compound & space group & measured & theory & bandgap (r2SCAN, SOC included) [eV] \\
\hline
BeTlKCl$_4$ & P2$_1$/m & - & r²SCAN with spin–orbit coupling & 4.72 \\
Hf$_2$ON$_2$ & P1 & - & r²SCAN with spin–orbit coupling & 2.42 \\
Au$_2$CdF$_{12}$ & C2/c & - & r²SCAN with spin–orbit coupling & 2.51 \\
Ti$_4$Sr$_3$BaO$_{12}$ & I4mm & Ba0.25Sr0.75TiO3 (alloy, Pm-3m): band gap 3.4 eV (film, UV-vis spectrophotometry) & r²SCAN with spin–orbit coupling & 2.26 \\
C15H11ClO2 & P21 & - & r²SCAN with spin–orbit coupling & 4.11 \\
Zn$_2$TeO$_5$ & C2/c & - & r²SCAN with spin–orbit coupling & 1.88 \\
BaBiO$_5$As & C2/m & - & r²SCAN with spin–orbit coupling & 3.27 \\
C15H11CrNO3 & P-1 & - & r²SCAN with spin–orbit coupling & 3.03 \\